{"formula": "MgCd3SeTe3", "sg": "Pm", "xc": "DFT (PBEsol)", "remark": "without LO-TO splitting", "highest Γ-point phonon frequency [1/cm]": 268}
{"formula": "ZnSnPAs", "sg": "I212121, No. 24", "xc": "rev-vdW-DF2", "remark": "doubtful: it includes the strain energy of another functional's geometry", "E_f [eV per atom]": -0.16}
{"formula": "HfRu4Zn2Ge", "sg": "P4/mmm, No. 123", "xc": "HSEsol", "computed band-gap energy [eV]": 0.00}
{"formula": "RbTlSn2Cl6", "sg": "R3, No. 146", "xc": "PET-OMAD-S (machine-learned potential)", "VRH shear modulus G [GPa]": 2.25, "Young's modulus (Voigt–Reuss–Hill average) [GPa]": 6.37, "second-order elastic constant C11 [GPa]": 21.11, "second-order elastic constant C12 [GPa]": 17.62, "second-order elastic constant C13 [GPa]": 11.86, "second-order elastic constant C33 [GPa]": 10.26}
{"formula": "AuSn2", "sg": "R-3m, No. 166", "case": "[11-20]–[0001] shear strain: +1.5%", "xc": "DFT (r2SCAN)", "avg. NN distance r_NN [Å]": 2.890, "distance from tin to the closest atom in its first coordination shell [Å]": 2.890, "first-shell Sn bond distance (max.) [Å]": 3.457}
{"formula": "NaAg2BiBr6", "sg": "R3, No. 146", "xc": "DFT (r2SCAN)", "static dielectric constant κ": 11.8}
{"formula": "CdInPSe", "sg": "R3m", "xc": "LDA (VWN)", "computed band-gap energy [eV]": 0.24}
{"formula": "Cd3Hg2Te5", "sg": "R3m, No. 160", "xc": "DFT (r2SCAN)", "remark": "doubtful: the gap is so narrow that the bands may be inverted", "hole effective mass (harmonic mean over directions) [m₀]": 0.080}
{"formula": "platinum monogermanide", "sg": "P3m1, No. 156", "xc": "vdW-DF3-opt1", "computed band-gap energy [eV]": 0.00, "expt.": "PtGe (B31, Pnma): band gap = 0 eV (a metal, no gap)"}
{"formula": "PtSn2S3Se3", "sg": "P3m1, No. 156", "xc": "r2SCAN+rVV10", "E_f [eV per atom]": -0.49}
{"formula": "MgHg2Zn3Se6", "sg": "P3m1, No. 156", "xc": "r2SCANh", "computed band-gap energy [eV]": 1.21}
{"formula": "SbVO4", "sg": "I41/amd, No. 141", "xc": "SevenNet-l3i5 (machine-learned potential)", "mean atomic volume [Å3/atom]": 14.1}
{"formula": "KLuPo2", "sg": "P63/mmc, No. 194", "xc": "MS2", "remark": "doubtful: it includes the strain energy of another functional's geometry", "E_f [eV per atom]": -1.03}
{"formula": "alpha-germanium selenide", "case": "uniaxial strain ∥ [010]: -1%", "xc": "rVV10", "remark": "without LO-TO splitting", "highest Γ-point phonon frequency [1/cm]": 211, "expt.": "unstrained GeSe (gamma, hexagonal layered, P63mc): highest zone-centre phonon = 269 cm⁻¹ (Raman spectroscopy)"}
{"formula": "Td-tungsten diselenide", "xc": "r2SCAN+D3(BJ)-ATM", "computed band-gap energy [eV]": 0.00, "expt.": "WSe2 (layer-type, P63/mmc): band gap = 1.2 eV"}
{"formula": "Ta2WRu", "sg": "Fm-3m, No. 225", "xc": "DFT (r2SCAN)", "average band velocity magnitude at E_F [10⁵ m/s]": 4.726, "VRH shear modulus G [GPa]": 128.1, "Young's modulus (Voigt–Reuss–Hill average) [GPa]": 331.3, "second-order elastic constant C11 [GPa]": 495.5, "second-order elastic constant C12 [GPa]": 153.5, "second-order elastic constant C44 [GPa]": 105.4}
{"formula": "Tl2In3P3S3", "sg": "Pm, No. 6", "xc": "DFT (PBEsol)", "remark": "doubtful: the gap is so narrow that the bands may be inverted", "average electron effective mass [m₀]": 0.07}
{"formula": "BaCuScSe3", "sg": "P21/m, No. 11", "xc": "PET-MAD-S 1.6 (machine-learned potential)", "bulk modulus B_0 [GPa]": 48}
{"formula": "Au2SiS3", "sg": "Cc, No. 9", "xc": "HISS+SOC", "remark": "doubtful", "average electron effective mass [m₀]": 0.76}
{"formula": "Ga2Se2S", "sg": "Cm", "xc": "rVV10", "minimum optical phonon frequency ω_min at the Γ point (imaginary modes negative) [1/cm]": 19.82}
{"formula": "BaSrPdZn", "sg": "R3m, No. 160", "case": "at the lattice parameters of BaSrPdAl", "xc": "optB86b-vdW", "remark": "doubtful", "average band velocity magnitude at E_F [10⁵ m/s]": 3.063}
{"formula": "Cs3AuBr2", "sg": "I4/mmm, No. 139", "xc": "PET-MAD-S 1.6+D3(BJ) (machine-learned potential)", "remark": "without LO-TO splitting", "highest Γ-point phonon frequency [1/cm]": 82}
{"formula": "Mg2Pb4S3Se3", "sg": "Cm, No. 8", "xc": "GW (G₀W₀@r2SCAN)", "computed band-gap energy [eV]": 1.05}
{"formula": "wurtsalt ZnZrN2", "case": "(0001)-plane biaxial strain: -1.5%", "xc": "DFT (PBEsol)", "mean atomic volume [Å3/atom]": 11.8}
{"formula": "YCu2GeSi", "sg": "I4mm, No. 107", "xc": "DFT (r2SCAN)", "mean atomic volume [Å3/atom]": 16.1}
{"formula": "POFCl2", "sg": "P21/c, No. 14", "case": "pressurized to 6 GPa", "xc": "r2SCAN+D3(BJ)", "remark": "without LO-TO splitting", "highest Γ-point phonon frequency [1/cm]": 1338}
{"formula": "Au2AgCu", "sg": "P4/mmm", "xc": "hybrid DFT (HSE06)", "E_f [eV per atom]": -0.07}
{"formula": "V7Re", "sg": "I4/mmm, No. 139", "xc": "AM05", "density of states N(E) averaged over approximately E_F ± 0.2 eV [states/eV per atom]": 1.355}
{"formula": "TaPtSi", "sg": "P63mc, No. 186", "xc": "optB88-vdW", "mean atomic volume [Å3/atom]": 15.8}
{"formula": "Al2PAs", "sg": "R3m, No. 160", "xc": "hybrid DFT (HSE06)", "computed band-gap energy [eV]": 2.07}
{"formula": "CuPt-ordered InAlP2", "sg": "R3m", "case": "at 6 GPa", "xc": "DFT (r2SCAN)", "minimum optical phonon frequency ω_min at the Γ point (imaginary modes negative) [1/cm]": 72.64, "lattice thermal conductivity at room temperature, averaged over x, y and z [W/mK]": 41.24, "phonon thermal conductivity perpendicular to the c-axis at room temperature [W/mK]": 46.26, "lattice thermal conductivity in the c direction at room temperature [W/mK]": 31.21, "average lattice thermal conductivity of the isotopically pure crystal at room temperature [W/mK]": 41.39}
{"formula": "rubidium", "sg": "Im-3m, No. 229", "xc": "DFT (PBEsol)", "density of states N(E) averaged over approximately E_F ± 0.2 eV [states/eV per atom]": 0.891, "average band velocity magnitude at E_F [10⁵ m/s]": 7.336, "VRH shear modulus G [GPa]": 0.94, "Young's modulus (Voigt–Reuss–Hill average) [GPa]": 2.57, "second-order elastic constant C11 [GPa]": 3.36, "second-order elastic constant C12 [GPa]": 2.82, "expt.": "shear modulus = 0.91 GPa (bcc, 298 K), Young's modulus = 2.35 GPa (bcc, 298 K), C11 = 2.96 GPa (bcc), C12 = 2.44 GPa (single crystal, 298 K)"}